Crystal & Symmetry & Method & Remark & Result & experiment \\
\hline
Na2BaSbH & P4/mmm & HSE06 hybrid DFT & - & theoretical least direct gap 1.25 eV; theoretical band gap with spin-orbit coupling 0.10 eV & - \\
KCuH2 & R-3m & HSE06 hybrid DFT & - & theoretical least direct gap 3.43 eV & - \\
Sr3Ag2O6 & Pmmm & HSE06 hybrid DFT & - & theoretical least direct gap 2.69 eV & - \\
Rb2Ga2Sb2O7 & P-3m1 & HSE06 hybrid DFT & - & theoretical least direct gap 4.75 eV & - \\
Na3Sr3GaAs4 & P6_3mc & r2SCAN meta-GGA & - & theoretical least direct gap 0.82 eV & - \\
LiAlO2 & I41/amd & HSE06 hybrid DFT & - & theoretical least direct gap 8.37 eV; density 3.54 g/cm³; energy above competing phases 35 meV/atom & density 3.51 g/cm³ (δ) \\
CdCl2-type CdBr2 & R-3m & HSE06 hybrid DFT & - & theoretical least direct gap 4.19 eV & band gap 4.47 eV \\
LiTiTe2 & P-3m1 & HSE06 hybrid DFT & - & theoretical least direct gap 0.80 eV & - \\
K2Si2O5 & P6_3 & HSE06 hybrid DFT & - & theoretical least direct gap 6.08 eV & - \\
RbNdO2 & R-3m & HSE06 hybrid DFT & 4f levels left out & theoretical least direct gap 4.86 eV & - \\
NaCa3Ag2P3 & Amm2 & HSE06 hybrid DFT & - & theoretical least direct gap 1.02 eV & - \\
InSnF3 & Cm & HSE06 hybrid DFT & - & theoretical least direct gap 3.95 eV & - \\
β-SbO2 & - & HSE06 hybrid DFT & - & theoretical least direct gap 3.66 eV & SbO2 (Pna21): band gap 3.26 eV (powder, UV-vis absorption at room temperature) \\
NbOClF & C2 & HSE06 hybrid DFT & - & theoretical least direct gap 1.95 eV & - \\
Na2BaSnS4 & I-42d & r2SCAN meta-GGA & - & theoretical least direct gap 2.33 eV & band gap 3.27 eV (powder) \\
rhombohedral GeTe & - & HSE06 hybrid DFT & - & theoretical least direct gap 0.96 eV & - \\